Calculated properties

At the PBEsol level, MoSiTa$_2$ (space group Ama2) (remark: without LO-TO splitting) shows a highest-frequency Γ mode without LO–TO splitting of 300 cm⁻¹.
At the PBEsol level, AlAuCaLi (space group Cmc2$_1$) shows a density of states within about 0.2 eV of the Fermi energy of 0.463 states/eV per atom, an isotropic shear modulus μ (Hill approximation) of 21.09 GPa, a VRH Young's modulus of 54.99 GPa, a polycrystalline Poisson's ratio ν (Hill average) of 0.304, an isotropic aggregate V$_P$ of 3.712 km/s and a polycrystalline shear wave velocity of 1.970 km/s.
According to r2SCAN, GaHfScZn (space group P4mm) has a volume per atom of 18.1 Å3/atom.
According to r2SCAN+rVV10, Mg2AgAlTe4 (space group I-42m) has a calculated minimum direct band gap of 2.298 eV.
At the SevenNet-0+D3(BJ) (machine-learned potential) level, Be$_4$GaIr (space group F-43m) shows a volume per atom of 9.4 Å3/atom.
At the PBEsol+D3 level, BaIBr (barium bromoiodide) (space group F-43m) shows an E$_{mix}$ (ref. BaI$_2$ and BaBr$_2$, both Fm-3m) of 27.92 meV/atom.
At the rigid-ion Morse (force field) level, ZrTiGe2O8 (space group Immm) shows a volume per atom of 10.5 Å3/atom.
According to PBEsol, TaRhPt2 (space group P4/mmm) has a directionally averaged resistivity–mean free path product of 34.68 10⁻¹⁶ Ω m², a ρλ along the c-axis of 28.19 10⁻¹⁶ Ω m², a polycrystalline Poisson's ratio ν (Hill average) of 0.291, an isotropic aggregate V$_P$ of 5.103 km/s, a polycrystalline shear wave velocity of 2.770 km/s and a Debye characteristic temperature from elastic data of 373.1 K.
At the PBEsol level, B$_2$BaO$_7$Sb$_2$ (space group R32) shows a conduction-band effective mass of 0.63 m_e.
At the GLLB-SC level, Ba3CaTe4 (space group Cmmm) shows a calculated minimum direct band gap of 3.172 eV.
At the r2SCAN level, CdCu$_2$S$_2$Te$_2$Ti (space group Fmm2) (pressure: 2 GPa) shows a lattice parameter a of 8.179 Å, a lattice constant b of 8.109 Å, a lattice parameter c of 11.29 Å, a theoretical density of 5.384 g/cm³, a mean nearest-neighbor separation of 2.388 Å and a mean distance between the titanium site and the 4 closest atoms of 2.449 Å.
At the PET-MAD-S 1.6 (machine-learned potential) level, Cs$_2$Mg$_2$PSb (space group P4mm) shows a bulk elastic modulus of 21 GPa.
At the PBEsol level, H$_4$Na$_4$PdPt (space group Cmmm) shows a lowest ω$_{opt}$(Γ) (< 0 if imaginary) of 32.51 cm⁻¹.
At the MACE-MPA-0 (machine-learned potential) level, BN$_4$PSi (space group R3) shows a bulk elastic modulus of 159 GPa.
At the r2SCAN level, AgAlO$_2$ (silver aluminate) (space group P6$_3$/mmc) (+0.75% (11-20) biaxial strain) shows a lattice parameter a of 2.894 Å, a lattice parameter c of 12.35 Å, a theoretical density of 6.221 g/cm³, a mean nearest-neighbor separation of 1.971 Å, a minimum first-shell coordination distance d$_{min}$ of Al of 1.919 Å and a longest center-to-vertex distance in the Al coordination polyhedron of 1.932 Å. In experiments on unstrained AgAlO2 (P63/mmc), a = 2.896, c = 12.219 Å (structure determination).
According to HSE06, PdRu (space group P-3m1) (remark: doubtful: it includes the strain energy of another functional's geometry) has a ΔE$_f$ of 0.06 eV per atom.